Within PBEsol, willemite-II N4Si3 is found to have a lowest zone-center optical phonon frequency (negative if imaginary) of 273.1 cm⁻¹ and a ⟨ε∞⟩ of 4.731. Experimentally, N4Si3 (amorphous) has an electronic permittivity of 4.2.
Within GFN1-xTB (tight binding), orthorhombic GaInP2 in No. 31 (+2% uniaxial strain along [100], other dimensions held) is found to have an E_strain of 3.479 meV atom⁻¹ and a σ_uniaxial (tensile > 0) of 2.272 GPa.
Within PBEsol, cubic HfO2 in No. 225 is found to have a bulk modulus K of 272 GPa. Measurements on HfO2 (PbCl2 type, Pnma) find a bulk modulus of 340 GPa.
Within r2SCAN+rVV10, ferroelectric LiTaO3 in R3c (remark: doubtful: it includes the strain energy of another functional's geometry) is found to have an E_f of -3.02 eV/atom. Experiment gives it a formation enthalpy of -2.9418 eV/atom (hexagonal, 298 K).
Within PET-OMat-S (machine-learned potential), rhombohedral CaLi4MgSi2 in No. 160 (-1% biaxial strain in the (0001) plane) is found to have a volume per atom of 18.8 Å^3/atom.
Within SevenNet-l3i5 (machine-learned potential), cubic Ba2O6PbTi in No. 225 is found to have a volume per atom of 14.7 Å^3/atom.
Na2LiGa3S3Se3 in P31m (P31m order with 67% unlike pairs) was studied in SevenNet-l3i5 (machine-learned potential), where its volume per atom equals 20.2 Å^3/atom.
Within HSE06, hexagonal AlBiO6Sc2 in No. 187 is found to have a calculated band gap Eg of 2.92 eV.
BaCoPtGa2 in P21/c was studied in PBE, where its magnetic moment equals 0.00 μB/atom.
orthorhombic Ga in No. 64 was studied in WC, where its N(E) within ~0.2 eV of EF equals 0.219 states/eV per atom and its avg. Fermi velocity vF equals 7.864 10⁵ m/s.
Within PET-MAD-S 1.6 (machine-learned potential), rhombohedral AlB4Sb5 in No. 160 (remark: without LO-TO splitting) is found to have a highest Γ-point phonon frequency of 589 cm⁻¹.
trigonal NbS4Ta in No. 164 was studied in LDA (remark: doubtful: it includes the strain energy of another functional's geometry), where its E_f equals -1.22 eV/atom.
tetragonal C5Si3Ta2 in No. 119 (+1.6% biaxial strain in the (001) plane) was studied in PBE, where its N(E) within ~0.2 eV of EF equals 0.421 states/eV per atom.
monoclinic FeO17Rb3Ti7 in No. 8 was studied in PBE+U, where its volume per atom equals 13.5 Å^3/atom.
Within RPBE, monoclinic Be5O6Zn in No. 8 (+2% biaxial strain in the (001) plane) is found to have a calculated band gap Eg of 4.14 eV.
SnGe4S5 in Cm was studied in PBEsol, where its average of the 6 shortest interatomic distances from the S site equals 2.735 Å.
Within PW91, wurtzite GaN (remark: doubtful: it includes the strain energy of another functional's geometry) is found to have an E_f of -0.42 eV/atom. Experimentally, GaN (P63mc) has a formation enthalpy of -0.817 eV/atom (standard heat of formation extracted from N2 equilibrium pressure curve, equilibrium N2 pressure).
monoclinic KLiO6Ta2 in No. 5 (+2% biaxial strain in the (010) plane) was studied in PBE0@PBE, where its calculated band gap Eg equals 6.84 eV.
monoclinic N5Nb3Ta2 in No. 12 was studied in optB88-vdW, where its N(E) within ~0.2 eV of EF equals 0.364 states/eV per atom.
Within PET-OMat-S (machine-learned potential), O2Ti-B (+3% biaxial strain in the (001) plane) is found to have a volume per atom of 12.7 Å^3/atom. In the lab, unstrained O2Ti (P42/mnm) shows a volume of 10.41 Å³/atom (diffraction).
triclinic Cd3O4Zn in No. 1 was studied in PBE (remark: doubtful: the cells may differ in a second way, such as a distortion that only some of them made, so their differences needn't come from the stated change), where its energy relative to the C2/m ordering equals -9.802 meV atom⁻¹.
lacunar spinel AlS8V4 in No. 216 was studied in HSE06, where its magnetic moment equals 0.38 μB/atom.
orthorhombic AgAuCu2 in No. 25 (+0.5% biaxial strain in the (001) plane) was studied in PBEsol, where its volume per atom equals 14.4 Å^3/atom.
Within PBEsol, tetragonal Al2LaLuO6 in No. 121 (+2% biaxial strain in the (001) plane) is found to have a conduction-band effective mass of 0.75 m_0.
cubic As6Eu4Ir7 in No. 229 was studied in PBE+U, where its E_f equals -0.54 eV/atom.
Within PBE+D3(BJ), monoclinic AlAs2In5P4 in No. 8 (+2% biaxial strain in the (001) plane) is found to have a conduction-band effective mass of 0.04 m_0.
trigonal S2SeSn2Te in No. 156 (-1% biaxial strain in the (0001) plane) was studied in PBE+D3(BJ), where its volume per atom equals 24.8 Å^3/atom.
Within LDA, rhombohedral GaInSe2 in No. 160 is found to have an arithmetic mean of the Voigt and Reuss shear moduli of 18.38 GPa, an isotropic Young's modulus in the Voigt–Reuss–Hill (VRH) scheme of 46.72 GPa, an elastic modulus C11 of 82.49 GPa, an elastic modulus C12 of 25.65 GPa and an elastic modulus C13 of 17.48 GPa.
trigonal Mo2S2SeTe in No. 156 (+1% biaxial strain in the (0001) plane, other dimensions held) was studied in rVV10 (remark: without LO-TO splitting), where its highest Γ-point phonon frequency equals 402 cm⁻¹.
Within r2SCAN, monoclinic CCrN3Ti3 in No. 8 (-3% uniaxial strain along [001], other dimensions held) is found to have a N(E) within ~0.2 eV of EF of 0.270 states/eV per atom, a spin polarization near the Fermi level of -37.71 %, a largest on-site spin moment of 1.998 Bohr magnetons, an E_strain of 15.28 meV atom⁻¹ and a σ_uniaxial (tensile > 0) of -17.88 GPa.
alpha-HNaO was studied in SevenNet-0 (machine-learned potential), where its Debye temperature derived from elastic moduli equals 374.1 K.
orthorhombic Mo2NbTi in No. 44 (-2.25% biaxial strain in the (001) plane) was studied in r2SCAN, where its N(E) within ~0.2 eV of EF equals 0.734 states/eV per atom.